DFT results

| Compound | Symmetry | System | Method | Volume per atom [Å³ per atom] | experiment |
|---|---|---|---|---|---|
| GaBi | Pm-3m | - | PBE | 26 | - |
| MgZnSc4O8 | F-43m | - | PET-OMat-S (machine-learned potential) | 12 | - |
| L12 MnPt3 | Pm-3m | - | r2SCAN+rVV10 | 15 | volume 14.80 Å³/atom (diffraction) |
| VB | Fm-3m | - | PET-OMAD-S (machine-learned potential) | 10 | VB (Cmcm): volume 9.43 Å³/atom (diffraction) |
| delta-TiN | - | -2% uniaxial strain along [001] | PET-OMat-S (machine-learned potential) | 10 | unstrained TiN (Fm-3m): volume 9.49 Å³/atom (diffraction) |
| Y2FeCo3B4 | C222 | - | vdW-DF | 12 | - |
| Ga2AlSb3 | C2/m | -2% biaxial strain in the (001) plane | PET-OMat-S (machine-learned potential) | 23 | - |
| NaICl2 | R-3m | - | SCAN | 30 | - |
| Mg3ZnO4 | Cmmm | - | PBE | 10 | - |
| In | Cmce | - | PBEsol | 28 | In (I4/mmm): volume 26.02 Å³/atom (diffraction) |
| rhombohedral NdOF | R-3m | -3% biaxial strain in the (0001) plane | PBEsol | 14 | unstrained NdOF (R-3m): volume 14.74 Å³/atom (diffraction) |
| wolframite-type ScNbO4 | - | +1% biaxial strain in the (001) plane | r2SCAN | 12 | - |
| MoWO5 | I4mm | - | MACE-MPA-0 (machine-learned potential) | 19 | - |
| SiGe | P63/mmc | at 4.5 GPa | GFN1-xTB (tight binding) | 18 | - |
| CaAl2HfO6 | P4/mmm | - | PET-OMAD-S (machine-learned potential) | 10 | - |
| pyrite-type NiAs2 | - | - | LDA | 15 | volume 16.01 Å³/atom (diffraction) |
| MgSnN2 | P3m1 | - | PBE | 14 | - |
| HfTaCo6Al4 | Pmm2 | - | PBE | 13 | - |
| Ag2NiCr3O8 | R-3m | - | PBE+U | 12 | - |
| CoPt2NiSi4 | Pm | +0.5% biaxial strain in the (001) plane | MACE-MPA-0 (machine-learned potential) | 14 | - |
| CeLaSb2Te2 | P4mm | -1.5% uniaxial strain along [100] | PET-OMat-S (machine-learned potential) | 30 | - |
| Sr2VOF6 | Cc | - | PBE+U | 14 | - |
| NbSiC2 | P3m1 | - | PET-OMat-S (machine-learned potential) | 12 | - |
| tetragonal CaTiO3 | - | +0.75% uniaxial strain along [100] | rigid-ion Morse (force field) | 11 | unstrained CaTiO3 (I4/mcm): volume 11.76 Å³/atom (298 K, diffraction) |